{"compound": "HfTi12Sn3", "space_group": "#47", "method": "DFT-r2SCAN", "energy of formation [eV/atom]": -0.21}
{"compound": "C5H6Br2N2", "space_group": "#64", "method": "r2SCAN + SOC", "valence spin splitting [meV]": 0.00, "valence spin splitting coefficient α [eV Å]": 0.00, "conduction spin splitting [meV]": 0.00, "conduction spin splitting coefficient α [eV Å]": 0.00}
{"compound": "MnWF6", "space_group": "#148", "method": "r2SCAN+U", "magnetisation [T]": 0.30}
{"compound": "AgMn2PaO6", "space_group": "#146", "method": "r2SCAN+U", "mean Bader charge (Ag) [e]": 0.71, "mean Bader charge (Mn) [e]": 1.79, "mean Bader charge (Pa) [e]": 2.91, "mean Bader charge (O) [e]": -1.20}
{"compound": "ZrNbC2", "space_group": "#123", "method": "DFT-r2SCAN", "mean interband ε2 from 800 to 2500 nm": 9.9}
{"compound": "Ti5Ta4W2", "space_group": "#2", "method": "DFT-r2SCAN", "elastic constant (C44) [GPa]": 47.5, "elastic constant (C55) [GPa]": 35.7, "elastic constant (C66) [GPa]": 38.7, "elastic constant (C14) [GPa]": -2.1, "elastic constant (C15) [GPa]": 6.3, "elastic constant (C16) [GPa]": -4.2}
{"compound": "BaCdSbF", "space_group": "#129", "method": "DFT-HSE06", "calculated band gap [eV]": 0.87}
{"compound": "RbK2Cu3Sb2", "space_group": "#166", "method": "DFT-HSE06", "calculated band gap [eV]": 1.81}
{"compound": "Mg2Pd5Zn5", "space_group": "#12", "method": "DFT-r2SCAN", "mean interband ε2 from 800 to 2500 nm": 39}
{"compound": "NaCa2ReN4", "space_group": "#31", "method": "DFT-r2SCAN", "mean Bader basin volume (Na) [Å³]": 9.3, "mean Bader basin volume (Ca) [Å³]": 13.5, "mean Bader basin volume (Re) [Å³]": 13.3, "mean Bader basin volume (N) [Å³]": 20.2}
{"compound": "C14H8MnN8", "space_group": "C2/c", "method": "r2SCAN+rVV10 shifted to the HSE06 gap", "refractive index at long wavelengths": 1.77, "electronic permittivity": 3.13, "refractive index at 589 nm": 1.81, "birefringence at long wavelengths": 0.253, "birefringence at 589 nm": 0.284, "Abbe number": 26}
{"compound": "MoFeRhPt", "space_group": "#119", "method": "DFT-r2SCAN", "electrons per atom (filled shells, Pt 5d)": 8.8, "band centre from the Fermi level (filled shells, Pt 5d) [eV]": -4.38}
{"compound": "KLiPb2Br6", "space_group": "#146", "method": "r2SCAN+rVV10", "nearest neighbours (Li–Br) [Å]": 2.79, "nearest neighbours (Pb–Br) [Å]": 2.98, "nearest neighbours (K–Br) [Å]": 3.13}
{"compound": "W3Ru3Ir2", "space_group": "#47", "method": "DFT-r2SCAN", "volume [Å³/atom]": 14.5}
{"compound": "Ta2Fe", "space_group": "P-3m1", "method": "DFT-r2SCAN", "mean Bader basin volume (Ta) [Å³]": 16.2, "mean Bader basin volume (Fe) [Å³]": 14.5}
{"compound": "YNi5P2", "space_group": "Immm", "method": "DFT-r2SCAN", "remark": "metallic, and in good metals electrons carry most of the heat", "bulk over shear modulus": 2.28, "longitudinal sound speed [km/s]": 6.23, "transverse sound speed [km/s]": 3.28, "mean sound speed [km/s]": 3.66, "Debye temperature [K]": 467, "minimum lattice thermal conductivity [W/(m K)]": 1.3}
{"compound": "BaMg2RhIn", "space_group": "P4/mmm", "method": "DFT-r2SCAN", "permittivity at 633 nm (ε1)": 9.6, "permittivity at 633 nm (ε2)": 11}
{"compound": "Ca2Mg2Zn", "space_group": "#15", "method": "DFT-r2SCAN", "energy of formation [eV/atom]": -0.12}
{"compound": "La2CoAuC", "space_group": "#123", "method": "DFT-HSE06", "calculated band gap [eV]": 0.00}
{"compound": "AgCuSe3", "space_group": "#15", "method": "DFT-r2SCAN", "field gradient Vzz (Cu) [×10²¹ V/m²]": -2.81, "field gradient's asymmetry (Cu)": 0.72, "quadrupole coupling size (Cu) [MHz]": 14.9, "highest NQR line (Cu) [MHz]": 8.09}
{"compound": "K2BiO3", "space_group": "#12", "method": "DFT-r2SCAN", "states at Fermi level with spin-orbit coupling [per eV per atom]": 0.07}
{"compound": "CaMg2Pd3", "space_group": "#123", "method": "DFT-r2SCAN", "interband ε2 (3 eV)": 5.9, "interband ε2 (5 eV)": 4.1}
{"compound": "PbHgI2", "space_group": "R3m", "method": "r2SCAN+rVV10 shifted to the HSE06 gap", "refractive index at long wavelengths": 2.51, "electronic permittivity": 6.32, "refractive index at 589 nm": 2.78, "birefringence at long wavelengths": 0.091, "birefringence at 589 nm": 0.148, "onset of direct absorption at 1 per μm [eV]": 2.77}
{"compound": "Mg6InGa6", "space_group": "Immm", "method": "DFT-r2SCAN", "electrons outside the atoms per formula unit": 0.23}
{"compound": "Hf3Zr2Ni2", "space_group": "#12", "method": "DFT-r2SCAN", "states at the Fermi level per eV per atom of its element (Hf 5d)": 0.69, "states at the Fermi level per eV per atom of its element (Zr 4d)": 0.99, "states at the Fermi level per eV per atom of its element (Ni 3d)": 0.31}
{"compound": "Mg2Ru7O18", "space_group": "#2", "method": "DFT-r2SCAN", "nearest neighbours (Ru–O) [Å]": 1.81, "nearest neighbours (Mg–O) [Å]": 2.02}
{"compound": "Cu3Ni(OH)6Cl2", "space_group": "R-3m", "method": "r2SCAN+U", "quadrupole coupling size (Cl) [MHz]": 4.40, "highest NQR line (Cl) [MHz]": 2.20}
{"compound": "Ca3GaAlSi2", "space_group": "#44", "method": "DFT-r2SCAN", "field gradient Vzz (Ga) [×10²¹ V/m²]": -3.52, "field gradient's asymmetry (Ga)": 0.78, "quadrupole coupling size (Ga) [MHz]": 14.6, "highest NQR line (Ga) [MHz]": 7.99, "field gradient Vzz (Al) [×10²¹ V/m²]": 1.48, "field gradient's asymmetry (Al)": 0.57}
{"compound": "MgTiNi2Sb2", "space_group": "#122", "method": "DFT-r2SCAN", "calculated least direct gap with spin-orbit coupling [eV]": 0.44, "expt.": "MgTiNi2Sb2 (alloy, F-43m): band gap = 0.22 eV (thermal activation of electrical conductivity)"}
{"compound": "Sr(AsF6)(BF4)", "space_group": "#62", "method": "DFT-r2SCAN", "electrons per atom (filled shells, B 2p)": 0.8, "band centre from the valence band top (filled shells, B 2p) [eV]": -4.22, "electrons per atom (filled shells, As 4s)": 0.6, "band centre from the valence band top (filled shells, As 4s) [eV]": -8.70, "electrons per atom (filled shells, As 4p)": 0.9, "band centre from the valence band top (filled shells, As 4p) [eV]": -4.95}
{"compound": "Na3SbS3", "space_group": "#198", "method": "DFT-r2SCAN", "nearest neighbours (Sb–S) [Å]": 2.44, "nearest neighbours (Na–S) [Å]": 2.86}
{"compound": "Sc2AuGa", "space_group": "P4/mmm", "method": "DFT-r2SCAN", "quadrupole coupling size (Ga) [MHz]": 2.12, "highest NQR line (Ga) [MHz]": 1.06}